Yb2V2O7 pyrochlore: theory against experiment

### Net moment
| source | value | notes |
|---|---|---|
| r2SCAN | 0 μB/atom | calculated |
| r2SCAN+U | 0 μB/atom | calculated |
| measured | 0.482 μB/atom | give or take 0.1, at 4.2 K, by bulk magnetic measurements |
| measured | 0.487 μB | saturation moment per atom, pyrochlore, 4.2 K, fields up to 1.5 T |